Compound, Space group, System, experiment, Theory, Volume [A^3/atom]
CaF2-type nickel disilicide, -, under uniaxial strain of +1.5% in the [001] direction, unstrained NiSi2 (Fm-3m): volume = 13.17 Å³/atom (diffraction), r2SCAN meta-GGA, 13.0
Ba3ZrTi2O9, "P4mm, No. 99", -, -, PET-OMat-S (machine-learned potential), 14.0
Cs4BiTaBr12, "P-3m1, No. 164", -, -, GGA-PBEsol, 36.6
ordered Mg0.25Zn0.75O, "Amm2, No. 38", under uniaxial strain of -2% in the [010] direction, -, GGA-PBE, 12.8
CoSb2, Pnnm, -, -, vdW-DF-C09, 20.0
cesium silver iron chloride, "P4/mmm, No. 123", -, -, SevenNet-0 (machine-learned potential), 28.0
Hg3ZnSeTe3, "R3m, No. 160", -, -, PET-MAD-S 1.6 (machine-learned potential), 32.2
sodium yttrium sulfide, "R-3m, No. 166", -, "volume = 22.49 Å³/atom (302 K, diffraction)", PET-MAD-S 1.6 (machine-learned potential), 22.7
MgHfSb2, "R-3m, No. 166", -, -, DFT-LDA, 24.2
zinc-blende HgSe, F-43m, at 1 GPa, HgSe (F-43m) at ambient pressure: volume = 27.98 Å³/atom (diffraction), PET-MAD-S 1.6 (machine-learned potential), 29.2
monoclinic GaAlO3, "C2/m, No. 12", -0.75% isotropic strain within the (001) plane, -, SevenNet-l3i5 (machine-learned potential), 10.3
FeCoNi, P3m1, -, -, EAM (force field), 11.2
CuAu-ordered Ga2AsSb, P-4m2, +1% biaxial strain in the (001) plane, -, PET-OMat-S (machine-learned potential), 27.2
BaSrZrSnO6, "F-43m, No. 216", -1.2% isotropic strain within the (001) plane, -, SevenNet-l3i5+D3(BJ) (machine-learned potential), 14.2
Bi2FeAlO6, R3, +3% uniaxial strain along [0001], -, MACE-MPA-0 (machine-learned potential), 12.7
Rb2CrF6, "Fm-3m, No. 225", +1% isotropic strain within the (001) plane, unstrained Rb2CrF6 (Fm-3m): volume = 17.20 Å³/atom (diffraction), GGA-PBE, 18.1
PbTi2SiO6, P4mm, -, -, GGA-PBEsol, 13.2
antifluorite magnesium silicide, -, -, volume = 21.34 Å³/atom (diffraction), GGA-PBE, 21.4
SnSi4Ge5, I-4m2, +2% uniaxial strain along [001], -, GGA-PBE, 23.7
HfNbC2, "P4/mmm, No. 123", -, -, r2SCAN meta-GGA, 11.8
Sr2HfTaO6, "I4/m, No. 87", -, -, AM05, 13.3
ordered Hf0.25Ti0.75Si, "Pm, No. 6", +2% isotropic strain within the (001) plane, -, MACE-MPA-0 (machine-learned potential), 15.7
Pb2Mo3C3Sn2, P3m1, -, -, rev-vdW-DF2, 19.3
cadmium thiogallate, "Fd-3m, No. 227", under uniaxial strain of +1.2% in the [001] direction, unstrained CdGa2S4 (I-4): volume = 22.37 Å³/atom (diffraction), MACE-MPA-0+D3(BJ) (machine-learned potential), 19.9
α-cristobalite-like carbon dioxide, -, -, "CO2 (Pa-3): volume = 14.82 Å³/atom (150 K, diffraction)", GGA-PBEsol, 7.6
Fe2PtNi, "Pmmm, No. 47", -, -, DFT-LDA, 11.8
silver bismuth selenide, "R-3m, No. 166", -, AgBiSe2 (P-3m1): volume = 24.80 Å³/atom (diffraction), GGA-PBE, 33.4
CuPt-ordered In0.5Ga0.5Sb, -, +2% isotropic strain within the (11-20) plane, -, PET-OMat-S (machine-learned potential), 34.2
ordered TiSi0.75Ge0.25, "P2/m, No. 10", under uniaxial strain of -1.5% in the [100] direction, -, PET-MAD-S 1.6 (machine-learned potential), 14.8
TaRu, "P4/mmm, No. 123", under uniaxial strain of +3.6% in the [100] direction, unstrained TaRu (P4/mmm): volume = 15.37 Å³/atom (diffraction), GGA-PBE, 16.1
Ta2Nb3MoC6, "P3m1, No. 156", -, -, GGA-PBEsol, 10.8
Hf2Ag, "I4/mmm, No. 139", +3% isotropic strain within the (001) plane, -, r2SCAN meta-GGA, 20.9